{"compound": "Y2NiCu", "space_group": "P21/m", "method": "DFT (PBEsol)", "formation enthalpy [eV/atom]": -0.3}
{"compound": "SnGe5Se3TeS2", "space_group": "Cm, no. 8", "method": "DFT (r2SCAN)", "remark": "doubtful: it includes the strain energy of another functional's geometry", "formation enthalpy [eV/atom]": -0.2}
{"compound": "ZrPoTe", "space_group": "P63mc", "method": "HSE06+D3(BJ)", "remark": "doubtful: it includes the strain energy of another functional's geometry", "formation enthalpy [eV/atom]": -0.9}
{"compound": "Sc3BiS2", "space_group": "Immm", "method": "rSCAN", "remark": "doubtful: it includes the strain energy of another functional's geometry", "formation enthalpy [eV/atom]": -1.6}
{"compound": "LiInGeSe4", "space_group": "I-4, no. 82", "method": "hybrid DFT (HSE06)", "formation enthalpy [eV/atom]": -0.7}
{"compound": "SiSb4Se7", "space_group": "P-3m1", "method": "optB88-vdW", "formation enthalpy [eV/atom]": -0.2}
{"compound": "FeNi2Pd2Cu3", "space_group": "P4mm", "method": "PET-OMat-S (machine-learned potential)", "formation enthalpy [eV/atom]": 0.0}
{"compound": "Mg2SnCdS4", "space_group": "C2/m", "method": "PET-MAD-S 1.6 (machine-learned potential)", "formation enthalpy [eV/atom]": -1.1}
{"compound": "ScB2N3", "space_group": "P6_3/m, no. 176", "method": "rVV10", "formation enthalpy [eV/atom]": -1.1}
{"compound": "Co3Mo3Pt2", "space_group": "Pmm2, no. 25", "method": "DFT (PBEsol)", "formation enthalpy [eV/atom]": 0.0}
{"compound": "Ta4Mn", "space_group": "I4/m, no. 87", "method": "PET-OMat-S (machine-learned potential)", "formation enthalpy [eV/atom]": -0.1}
{"compound": "In2Ga3Al2P7", "space_group": "R3m, no. 160", "method": "MACE-MPA-0 (machine-learned potential)", "formation enthalpy [eV/atom]": -0.4}
{"compound": "NbTiSe4", "space_group": "Cmmm, no. 65", "method": "OFR2", "formation enthalpy [eV/atom]": -0.9}
{"compound": "IrAgNi2Al4", "space_group": "I4mm, no. 107", "method": "hybrid DFT (HSE06)", "formation enthalpy [eV/atom]": -0.6}
{"compound": "Mg5HgSTe5", "space_group": "Pmm2, no. 25", "method": "DFT (PBEsol)", "formation enthalpy [eV/atom]": -0.8}
{"compound": "Fe4MnGa5", "space_group": "P4/mmm, no. 123", "method": "MACE-MPA-0 (machine-learned potential)", "formation enthalpy [eV/atom]": -0.1}
{"compound": "Ba2AuP", "space_group": "R3m, no. 160", "method": "hybrid DFT (HSE06)", "formation enthalpy [eV/atom]": -0.9}
{"compound": "Au4Ge", "space_group": "I4/m, no. 87", "method": "BEEF-vdW", "formation enthalpy [eV/atom]": 0.1}
{"compound": "GdCuO3", "space_group": "R-3c, no. 167", "method": "DFT (PBEsol)", "formation enthalpy [eV/atom]": -2.0}
{"compound": "Ga2Ti2O7", "space_group": "C2/m, no. 12", "method": "hybrid DFT (HSE06)", "formation enthalpy [eV/atom]": -2.6}
{"compound": "MnCo2Al", "space_group": "Pm-3m, no. 221", "method": "mBEEF", "remark": "doubtful: it includes the strain energy of another functional's geometry", "formation enthalpy [eV/atom]": -0.4, "experiment": "MnCo2Al (alloy, Pm-3m): formation enthalpy = -110.4 kJ/mol (298 K, high-temperature direct synthesis calorimetry)"}
{"compound": "ZrTaVMoS8", "space_group": "Pmm2, no. 25", "method": "DFT (r2SCAN)", "remark": "doubtful: it includes the strain energy of another functional's geometry", "formation enthalpy [eV/atom]": -1.2}
{"compound": "TaIr3", "space_group": "Pmmn", "method": "DFT (LDA)", "remark": "doubtful: it includes the strain energy of another functional's geometry", "formation enthalpy [eV/atom]": -0.6}
{"compound": "CdIrSn2", "space_group": "Cmcm, no. 63", "method": "DFT (r2SCAN)", "formation enthalpy [eV/atom]": -0.2}
{"compound": "K5HBr4", "space_group": "R-3m, no. 166", "method": "DFT (r2SCAN)", "formation enthalpy [eV/atom]": -1.7}
{"compound": "Zr4CrS4", "space_group": "I4/m, no. 87", "method": "DFT (PBEsol)", "formation enthalpy [eV/atom]": -1.3}
{"compound": "Ni2In-type CaH2", "space_group": "P63/mmc", "system": "started as P63/mmc", "method": "DFT (LDA)", "formation enthalpy [eV/atom]": -0.7, "experiment": "CaH2 (orthorhombic, Pnma): formation enthalpy = -181.5 kJ/mol, or -0.627 eV/atom"}
{"compound": "SrYF5", "space_group": "P4/mmm, no. 123", "method": "WC", "remark": "doubtful: it includes the strain energy of another functional's geometry", "formation enthalpy [eV/atom]": -4.2}
{"compound": "Cu2AuSn", "space_group": "P4/mmm, no. 123", "method": "rVV10", "remark": "doubtful: it includes the strain energy of another functional's geometry", "formation enthalpy [eV/atom]": 0.1}
{"compound": "AsGa3N4", "space_group": "Pmm2, no. 25", "method": "PET-OMat-S (machine-learned potential)", "formation enthalpy [eV/atom]": 0.0}
{"compound": "Pb3Sn2Se5", "space_group": "I4/mmm, no. 139", "method": "MS2", "formation enthalpy [eV/atom]": -0.5}
{"compound": "NbAu2", "space_group": "P6/mmm, no. 191", "method": "MACE-MPA-0 (machine-learned potential)", "formation enthalpy [eV/atom]": -0.1}